{"formula": "Sr₂GaTaO₆", "sg": "I4/m", "xc": "r2SCAN meta-GGA", "mean atomic volume [A^3/atom]": 12.3, "observed": "volume 12.27 Å³/atom (298 K, diffraction)"}
{"formula": "Cu₂HgGeSe₂Te₂", "sg": "Fmm2", "case": "(010)-plane biaxial strain: -1.6%", "xc": "HSE06 hybrid DFT", "mean atomic volume [A^3/atom]": 25.6}
{"formula": "HfGeSi₂O₈", "sg": "Immm", "xc": "DFT-LDA", "mean atomic volume [A^3/atom]": 9.3}
{"formula": "MoCuAl", "sg": "P4/nmm", "xc": "r2SCAN+SOC", "mean atomic volume [A^3/atom]": 14.0}
{"formula": "In₂Al₂NP₃", "sg": "Pmm2", "case": "[010] axis strained uniaxially by +1.5%", "xc": "r2SCAN meta-GGA", "mean atomic volume [A^3/atom]": 20.1}
{"formula": "LaZn₂Sb", "sg": "P4/mmm", "xc": "DFT (PBEsol)", "mean atomic volume [A^3/atom]": 22.8}
{"formula": "ordered In₀.₅Al₀.₅P₀.₅Sb₀.₅", "sg": "Pmm2", "xc": "SCAN+rVV10", "mean atomic volume [A^3/atom]": 26.7}
{"formula": "Ru₃PtCu₂Al₆", "sg": "I4mm", "xc": "HISS", "mean atomic volume [A^3/atom]": 13.1}
{"formula": "YNi₃Cu₂", "sg": "P6/mmm", "case": "(0001)-plane biaxial strain: +1.5%", "xc": "HSE12s+SOC", "mean atomic volume [A^3/atom]": 14.1}
{"formula": "Sr4Sn4AsP3", "sg": "Cm", "xc": "DFT (PBEsol)", "mean atomic volume [A^3/atom]": 27.7}
{"formula": "BiO2", "sg": "C2/c", "xc": "r2SCAN+D4", "mean atomic volume [A^3/atom]": 14.1, "observed": "volume 13.98 Å³/atom (diffraction)"}
{"formula": "MnGaAl2", "sg": "I4/mmm", "xc": "PET-OMat-S (machine-learned potential)", "mean atomic volume [A^3/atom]": 14.2}
{"formula": "Cr2S3Se", "sg": "P3m1", "case": "at 2 GPa", "xc": "LDA+U", "mean atomic volume [A^3/atom]": 15.4}
{"formula": "ZnSiN₂", "sg": "R3m", "case": "at 15 GPa", "xc": "r2SCAN+D3(BJ)", "mean atomic volume [A^3/atom]": 9.7}
{"formula": "LaAg2Ga2", "sg": "I4/mmm", "xc": "HSE12s", "mean atomic volume [A^3/atom]": 21.5}
{"formula": "RbKAuAs", "sg": "P2₁/m", "case": "(010)-plane biaxial strain: -2.25%", "xc": "MACE-MPA-0 (machine-learned potential)", "mean atomic volume [A^3/atom]": 31.7}
{"formula": "GaAl₂BP₄", "sg": "Pmm2", "xc": "HSE06 hybrid DFT", "mean atomic volume [A^3/atom]": 18.0}
{"formula": "Sr₂CaGaN₃", "sg": "P4/mmm", "xc": "HSE06 hybrid DFT", "mean atomic volume [A^3/atom]": 18.5}
{"formula": "ordered Mg₀.₈Zn₀.₂O", "sg": "I4/mmm", "case": "at 3 GPa", "xc": "r2SCAN meta-GGA", "mean atomic volume [A^3/atom]": 9.2}
{"formula": "Nb₃As", "sg": "Pm3̄n", "xc": "DFT-LDA", "mean atomic volume [A^3/atom]": 16.4, "observed": "Nb3As (P42/n): volume 17.22 Å³/atom (diffraction)"}
{"formula": "CdHgZnS3", "sg": "Pmm2", "xc": "PET-OMat-S (machine-learned potential)", "mean atomic volume [A^3/atom]": 24.2}
{"formula": "phase III KNO₃", "case": "(101̄0)-plane biaxial strain: +0.5%", "xc": "CHGNet 0.3.0 (machine-learned potential)", "mean atomic volume [A^3/atom]": 16.7, "observed": "unstrained KNO3 (R3m): volume 15.92 Å³/atom (diffraction)"}
{"formula": "ordered In₀.₅Al₀.₅Ag₃", "sg": "P4/mmm", "xc": "rMS-RPBEl", "mean atomic volume [A^3/atom]": 17.5}
{"formula": "hcp Al", "xc": "r2SCAN meta-GGA", "mean atomic volume [A^3/atom]": 16.0, "observed": "Al (Fm-3m): volume 16.41 Å³/atom (diffraction)"}